1. ZnAl2O4 spinel (space group Fd-3m), Pt substituting for Al, 1 in 8: DD-RSH-CAM calculated widest band gap in the vicinity of the Fermi level 4.804 eV, calculated gap between the highest occupied and lowest unoccupied levels 4.804 eV, total spin moment per cell 1 μ_B, highest spin moment of any atom 0.612 μ_B
2. chalcopyrite MgSiP₂, Sn-for-Mg substitution, site fraction 1/10: HSE06 calculated widest band gap in the vicinity of the Fermi level 1.384 eV, calculated gap between the highest occupied and lowest unoccupied levels 0.085 eV; vs experimental value: undoped MgSiP2 (chalcopyrite, I-42d): band gap 2.34 eV (UV-vis-NIR transmittance)
3. YBaBSe₄ (space group No. 11): HSE06 calculated widest band gap in the vicinity of the Fermi level 2.121 eV, calculated gap between the highest occupied and lowest unoccupied levels 2.121 eV
4. Cu2GaAlTe4 (space group I-42m), neutral Te vacancy, 32-atom cell: HSE06 calculated widest band gap in the vicinity of the Fermi level 0.881 eV, calculated gap between the highest occupied and lowest unoccupied levels 0.881 eV; vs experimental value: Cu2GaAlTe4 (alloy, I-42d): band gap 1.65 eV (film, optical absorption)
5. chalcopyrite AlAgTe₂: LDA calculated widest band gap in the vicinity of the Fermi level 0.995 eV, calculated gap between the highest occupied and lowest unoccupied levels 0.995 eV; vs experimental value: band gap 2.27 eV (300 K, room-temperature measurement quoted from Tell et al.)
6. CdZn3O4 (space group Pmn21), Se substituting for O (site 1 of 3), 1 in 16: PBEsol calculated widest band gap in the vicinity of the Fermi level 0.323 eV, calculated gap between the highest occupied and lowest unoccupied levels 0.323 eV; vs experimental value: CdZn3O4 (alloy, P63mc): band gap 2.46 eV (film, near-band-edge luminescence)
7. MgCd3S2Se2 (space group R3m), Na substituting for Mg, 1 in 4: HSE06 (remark: doubtful: a missing or small moment may come from starting with too little spin, or none) calculated widest band gap in the vicinity of the Fermi level 2.006 eV, calculated gap between the highest occupied and lowest unoccupied levels 0.000 eV
8. ordered W₂SnTe₀.₅S₃.₅Se₂ (space group No. 1), near configuration: HSE06 (remark: doubtful: the cells may differ in a second way, such as a distortion that only some of them made, so their differences needn't come from the stated change) calculated widest band gap in the vicinity of the Fermi level 0.773 eV, calculated gap between the highest occupied and lowest unoccupied levels 0.773 eV
9. Bi₂Ge₃O₉ (space group No. 176): r2SCAN calculated widest band gap in the vicinity of the Fermi level 3.713 eV, calculated gap between the highest occupied and lowest unoccupied levels 3.713 eV
10. Cd2SSe (space group I212121), neutral Se vacancy (site 2 of 2), 32-atom cell: LDA calculated widest band gap in the vicinity of the Fermi level 1.200 eV, calculated gap between the highest occupied and lowest unoccupied levels 1.200 eV
11. ordered Cs₀.₅Li₀.₅I (space group No. 129): DSH calculated widest band gap in the vicinity of the Fermi level 5.973 eV, calculated gap between the highest occupied and lowest unoccupied levels 5.973 eV
12. SnSrK₂Cl₆ (space group No. 146), Ba-for-K substitution (site 2 of 2), site fraction 1/6: DD-RSH-CAM (remark: doubtful) calculated widest band gap in the vicinity of the Fermi level 3.386 eV
13. Tl₂ScLaSe₄ (space group No. 10), neutral antisite La on the Tl sublattice (site 1 of 2), 32 atoms per supercell: PBEsol calculated widest band gap in the vicinity of the Fermi level 0.707 eV, calculated gap between the highest occupied and lowest unoccupied levels 0.000 eV
14. cubic BaSnO3 (space group Pm-3m), Mo substituting for Sn, 1 in 7: DSH (remark: doubtful: the run may have ended in a false, metastable or unconverged electronic or spin state) calculated widest band gap in the vicinity of the Fermi level 2.086 eV, calculated gap between the highest occupied and lowest unoccupied levels 0.000 eV, highest spin moment of any atom 1.349 μ_B; vs experimental value: undoped BaSnO3 (perovskite, Pm-3m): band gap 3.0 eV (approximate)
15. VBiO₄ (space group No. 52), Mo-for-vanadium substitution, site fraction 1/8: HSE06 calculated widest band gap in the vicinity of the Fermi level 2.035 eV, calculated gap between the highest occupied and lowest unoccupied levels 0.656 eV, total spin moment per cell 1 μ_B, highest spin moment of any atom 0.425 μ_B
16. ordered AgCd₀.₅Zn₁.₅GaS₄ (space group No. 1), Ti-for-Ga substitution (site 2 of 2), site fraction 1/4: DD-r2SCANH calculated widest band gap in the vicinity of the Fermi level 2.437 eV, calculated gap between the highest occupied and lowest unoccupied levels 2.437 eV, total spin moment per cell 1 μ_B, highest spin moment of any atom 0.843 μ_B
17. AlInO₃ (space group No. 146), neutral vacancy on the Al sublattice (site 1 of 2), 40 atoms per supercell: DD-RSH-CAM (remark: doubtful) calculated widest band gap in the vicinity of the Fermi level 3.268 eV
18. ordered GaTe₀.₁₂₅Se₀.₇₅S₀.₁₂₅ (space group No. 156): HSE06+D3(BJ) calculated widest band gap in the vicinity of the Fermi level 1.250 eV, calculated gap between the highest occupied and lowest unoccupied levels 1.250 eV
19. VAlO₄ (space group No. 216), Se-for-O substitution, site fraction 1/16: DD-RSH-CAM calculated widest band gap in the vicinity of the Fermi level 5.843 eV, calculated gap between the highest occupied and lowest unoccupied levels 5.843 eV
20. Cd₃BeS₂Te₂ (space group No. 160): HSE06 calculated widest band gap in the vicinity of the Fermi level 0.999 eV, calculated gap between the highest occupied and lowest unoccupied levels 0.999 eV
21. Bi₂ZnF₁₂, nanosheet: HSE06 calculated widest band gap in the vicinity of the Fermi level 4.744 eV, calculated gap between the highest occupied and lowest unoccupied levels 4.744 eV
22. Ba3Hf2ZrO9 (space group P-3m1): r2SCAN+D3(BJ)-ATM calculated widest band gap in the vicinity of the Fermi level 4.025 eV, calculated gap between the highest occupied and lowest unoccupied levels 4.025 eV
23. ordered ZnS₀.₇₅Se₀.₂₅ (space group No. 160), Hg-for-Zn substitution (site 3 of 4), site fraction 1/16: HSE06 calculated widest band gap in the vicinity of the Fermi level 2.536 eV, calculated gap between the highest occupied and lowest unoccupied levels 2.536 eV
24. cinnabar-type HgSe: r2SCAN+rVV10 calculated widest band gap in the vicinity of the Fermi level 1.072 eV, calculated gap between the highest occupied and lowest unoccupied levels 1.072 eV; vs experimental value: HgSe (F-43m): band gap 0.0 eV (zero-gap material)
25. BiAlCdTe (space group No. 160), P-for-Te substitution, site fraction 1/7: LDA calculated widest band gap in the vicinity of the Fermi level 0.288 eV, calculated gap between the highest occupied and lowest unoccupied levels 0.000 eV
26. Al₂BP₂As (space group No. 156): rSCAN calculated widest band gap in the vicinity of the Fermi level 1.362 eV, calculated gap between the highest occupied and lowest unoccupied levels 1.362 eV
27. ordered Mg₀.₁₂₅Zn₀.₈₇₅S₀.₆₂₅Se₀.₃₇₅ (space group No. 8), neutral vacancy on the Zn sublattice (site 5 of 7), 32 atoms per supercell: PBEsol calculated widest band gap in the vicinity of the Fermi level 1.825 eV, calculated gap between the highest occupied and lowest unoccupied levels 0.000 eV
28. Zn₂CdRb₂S₄ (space group No. 12), neutral antisite Cd on the Zn sublattice, 36 atoms per supercell: HSE06 calculated widest band gap in the vicinity of the Fermi level 2.873 eV, calculated gap between the highest occupied and lowest unoccupied levels 2.873 eV
29. AgKF₄ (space group No. 140), neutral Ag self-interstitial, 24 atoms per supercell: PBEsol+D3(BJ) calculated widest band gap in the vicinity of the Fermi level 2.937 eV, calculated gap between the highest occupied and lowest unoccupied levels 0.000 eV
30. ordered Cd₀.₈₇₅Hg₀.₁₂₅Se (space group No. 156), neutral vacancy on the Se sublattice (site 6 of 8), 48 atoms per supercell: HSE03 calculated widest band gap in the vicinity of the Fermi level 1.073 eV, calculated gap between the highest occupied and lowest unoccupied levels 1.073 eV
31. In2Al3P5 (space group I-4m2), S substituting for P (next to 4 In), 1 in 25: HSE06 calculated widest band gap in the vicinity of the Fermi level 2.146 eV, calculated gap between the highest occupied and lowest unoccupied levels 0.000 eV
32. tugtupite (AlBeNa₄Si₄O₁₂Cl), neutral Si self-interstitial, 46 atoms per supercell: optB86b-vdW calculated widest band gap in the vicinity of the Fermi level 2.515 eV, calculated gap between the highest occupied and lowest unoccupied levels 1.357 eV